Calculated properties

Q: What does RPA@r2SCAN give for AlB2-type MgB2 (space group P6/mmm)?
A: The ΔEf is -0.18 eV per atom.
In experiments on it, the formation enthalpy is -13.3 kcal/mol (298 K).

Q: What does rSCAN give for BaPd2P2 (space group I4/mmm, #139) (remark: doubtful: it includes the strain energy of another functional's geometry)?
A: The ΔEf is -0.81 eV per atom.

Task: estimate the rev-vdW-DF2 result for MoO3 (space group P4/ncc, #130).
Answer: ΔEf -2.09 eV per atom
When MoO3 (Pnma) is measured, the formation enthalpy is -745.3 kJ/mol, or -1.931 eV/atom (298 K, Kubaschewski thermochemical tables).

Task: estimate the r2SCAN+rVV10 result for ReFeB2 (space group Amm2, #38).
Answer: ΔEf -0.22 eV per atom